* NiGe (space group P6_3/mmc): RPBE (remark: doubtful: it includes the strain energy of another functional's geometry) relative total energy (Pnma phase taken as zero) 30.64 meV atom⁻¹
* ordered Cd0.5Zn0.5Se0.5S0.5 (space group Pmm2), -3% biaxial strain in the (001) plane: MACE-MPA-0 (machine-learned potential) V/N 24.2 Å3/atom
* ordered Ge0.5Si2.5N4 (space group Pm), -1.6% uniaxial strain along [100]: GFN1-xTB (tight binding) V/N 11.5 Å3/atom
* Sn2CuAg5 (space group Pmm2), +1% uniaxial strain along [010]: DFT (r2SCAN) V/N 18.1 Å3/atom
* ordered Mg0.5Zn0.5O (space group R3m): DFT-LDA V/N 11.6 Å3/atom
* CrCeBa2S6 (space group P4/mmm): DFT (PBEsol) heat of formation -1.41 eV per atom
* LuLaO3 (space group R-3c): DFT (PBE) V/N 14.8 Å3/atom
* ordered Ge0.25Si0.75 (space group Imm2), +1% biaxial strain in the (010) plane: Tersoff (force field) (remark: without LO-TO splitting) ω_max(Γ) 517 cm-1 [lab value: Ge0.25Si0.75 (diamond-type random alloy, Fd-3m): highest zone-centre phonon 502 cm⁻¹ (film, 300 K, Raman scattering)]
* Laves phase CsBi2 (space group Fd-3m): DFT (r2SCAN) mass per unit volume 7.810 g/cm^3, mean nearest-neighbour distance 3.659 Å, length of lattice vector a 9.786 Å, ⟨d_NN⟩ (Cs site, 16-fold coordination) 4.102 Å [lab value: a = 9.746 Å (C15)]
* C40 VSi2 (space group P6422), -1.6% uniaxial strain along [11-20]: DFT (PBEsol) V/N 12.4 Å3/atom [lab value: unstrained VSi2 (P6422): volume 12.82 Å³/atom (diffraction)]
* CoMnGe (space group P6_3/mmc), +2% biaxial strain in the (0001) plane: PET-OMat-S (machine-learned potential) energy relative to the unstrained structure 10.44 meV atom⁻¹, average in-plane stress (σ_xx + σ_yy)/2 (tensile > 0) 6.537 GPa
* CuNi (space group P-6m2), -1% biaxial strain in the (0001) plane: DFT-LDA (remark: doubtful) density of states within about 0.2 eV of the Fermi energy 1.205 states/eV per atom
* Ag5As (space group R32), +1.6% biaxial strain in the (0001) plane: DFT (PBEsol) V/N 17.2 Å3/atom
* SnTiSr2O6 (space group I4/m), +0.8% uniaxial strain along [001]: CHGNet 0.3.0+D3(BJ) (machine-learned potential) energy relative to the unstrained structure 0.541 meV atom⁻¹, uniaxial normal stress (compression negative) 1.613 GPa
* Nb2CN (space group Imma), -1% uniaxial strain along [100]: DFT (PBE) length of lattice vector a 4.385 Å, b 4.463 Å, lattice parameter c 17.98 Å, mass per unit volume 7.998 g/cm^3, mean nearest-neighbour distance 2.185 Å, shortest C–neighbor distance in the first coordination shell 2.173 Å
* GeTiO3 (space group P4mm): r2SCAN+rVV10+SOC calculated smallest valence-to-conduction band gap at the same k-point 2.929 eV